Q: What does DFT (r2SCAN) give for Hf2Ru3N5 [I4/mmm]?
A: The mass density is 11.46 g/cc, the avg. NN distance rNN is 2.143 angstrom, the lattice parameter along the a axis is 3.101 angstrom, the lattice parameter c is 22.00 angstrom and the avg. NN distance at the Ru site (6 neighbors) is 2.189 angstrom.

Task: estimate the r2SCAN+D3(BJ) result for arsenic monoselenide (AsSe) [P2_1/c] (ε_[010] = +2%, uniaxial).
Answer: V/N 27.1 A^3/atom
In experiments on unstrained AsSe (P21/c), the volume is 26.63 Å³/atom (diffraction).

Q: What does B1WC give for NaIF [I4/mmm]?
A: The computed band gap Eg is 1.24 eV.

Task: estimate the hybrid DFT (HSE06) result for ordered Cd0.25Zn0.75O [P-4m2] ((001) biaxial strain, ε = -0.75%).
Answer: lattice parameter along the a axis 3.290 angstrom, lattice parameter c 9.592 angstrom, mass density 5.958 g/cc, avg. NN distance rNN 2.014 angstrom, minimum first-shell coordination distance d_min of O 1.989 angstrom and longest O bond length in the first coordination shell 2.186 angstrom

Q: What does rVV10 give for C2H7N3O2 [P-1] ((010) biaxial strain, ε = +2.4%)?
A: The conduction-band effective mass is 3.36 m_e.

Q: What does DFT (r2SCAN) give for ordered Sr0.5Ca0.5Co2C2 [I422]?
A: The V/N is 15.1 A^3/atom.

Q: What does MACE-MPA-0 (machine-learned potential) give for As2S3 [R-3c]?
A: The V/N is 25.3 A^3/atom.
When As2S3 (P21/c) is measured, the volume is 23.14 Å³/atom (diffraction).

Task: estimate the PBEsol+DMFT result for CsCl-type NiMn (ε_[001] = +1%, uniaxial).
Answer: highest long-lived on-site d-electron moment in the paramagnetic (PM) phase 3.531 μB and largest instantaneous d-shell moment m_inst 3.683 μB

Task: estimate the PBEsol+DMFT result for Mn3HgS4 [Pmm2] (in the Cd3HgS4 lattice).
Answer: highest long-lived on-site d-electron moment in the paramagnetic (PM) phase 4.829 μB and largest instantaneous d-shell moment m_inst 4.847 μB

Task: estimate the DFT (r2SCAN) result for TiAu4 [Pnma].
Answer: V/N 17.0 A^3/atom

Task: estimate the HISS result for ordered ZrTaSi0.25Ge0.75 [Pm].
Answer: computed band gap Eg 0.00 eV

Q: What does PET-MAD-S 1.6 (machine-learned potential) give for palladium (Pd) ((111) biaxial strain, ε = +1.5%)?
A: The total energy per atom referenced to zero strain is 4.820 meV/atom and the average in-plane normal stress (+ tensile, − compressive) is 3.473 GPa.